Cs2CdI4 [P21/m] by HSE06 => calculated widest gap near the Fermi level 3.974 eV, calculated gap between filled and empty levels 3.974 eV
pyrite-type SiN2, substitutional cadmium on the silicon site, dopant: Cd, 6.25% by r²SCAN0 => calculated widest gap near the Fermi level 4.946 eV, net spin moment of the cell 2 μB, largest spin moment on one atom 0.271 μB
MgHgSe2 [No. 33] by LAK => calculated widest gap near the Fermi level 1.522 eV, calculated gap between filled and empty levels 1.522 eV
CdHgSTe [No. 24], substitutional bismuth on the mercury site, site fraction 1/8 by HSE06 => calculated widest gap near the Fermi level 0.817 eV, calculated gap between filled and empty levels 0.000 eV
CdZnGeO4 [No. 74], substitutional indium on the zinc site, site fraction 1/4 by AM05 => calculated widest gap near the Fermi level 0.559 eV, calculated gap between filled and empty levels 0.000 eV
SiC [P3m1], Na substituting for Si (site 3 of 5), 1 in 35 by MN15 => calculated widest gap near the Fermi level 2.629 eV, calculated gap between filled and empty levels 2.629 eV, net spin moment of the cell 3 μB, largest spin moment on one atom 0.312 μB [experimental value: undoped SiC (hexagonal, c = 1.5117 nm, P63mc): band gap 2.86 eV (300 K)]
CaPS3 [No. 148] by r²SCAN+D3(BJ) => calculated widest gap near the Fermi level 3.069 eV, calculated gap between filled and empty levels 3.069 eV
LaInO3 [No. 194], substitutional barium on the lanthanum site, site fraction 1/6 by DD-r²SCANH (remark: doubtful: the k-mesh, or the interpolation on it, may be too coarse) => calculated widest gap near the Fermi level 3.758 eV, calculated gap between filled and empty levels 0.000 eV
SrPdPt2O6 [No. 65] by LC-ωPBE => calculated widest gap near the Fermi level 7.133 eV, calculated gap between filled and empty levels 7.133 eV
Ba2Ag5BiS6 [No. 12], substitutional selenium on the sulfur site (next to 1 Ag, 3 Ba and 2 Bi), site fraction 1/18 by DSH => calculated widest gap near the Fermi level 2.542 eV, calculated gap between filled and empty levels 2.542 eV
InAl4PAs4 [No. 44] by HSE06 => calculated widest gap near the Fermi level 1.964 eV, calculated gap between filled and empty levels 1.964 eV
Sr2SnO4 [No. 138] by PBEsol => calculated widest gap near the Fermi level 2.919 eV, calculated gap between filled and empty levels 2.919 eV [experimental value: Sr2SnO4 (Cmce): optical gap 4.6 eV (roughly, at an unstated temperature, by optical absorption)]
V2O5 [No. 2] by DD-PBE0 => calculated widest gap near the Fermi level 3.507 eV, calculated gap between filled and empty levels 3.507 eV [experimental value: V2O5 (orthorhombic layered (Pmmn)): optical gap 2.38 eV (optical reflectance)]
VFe4AlSi2 [No. 166], substitutional zirconium on the vanadium site, site fraction 1/4 by HSE06 => calculated widest gap near the Fermi level 1.237 eV, calculated gap between filled and empty levels 0.000 eV
MgZn3Se2Te2 [No. 8], substitutional phosphorus on the tellurium site (next to 2 Mg and 2 Zn), dopant: P, 12.5% by HSE06 => calculated widest gap near the Fermi level 1.415 eV, calculated gap between filled and empty levels 0.000 eV
Na2MgAlF7 weberite by evGW@r²SCAN => calculated widest gap near the Fermi level 12.83 eV, calculated gap between filled and empty levels 12.83 eV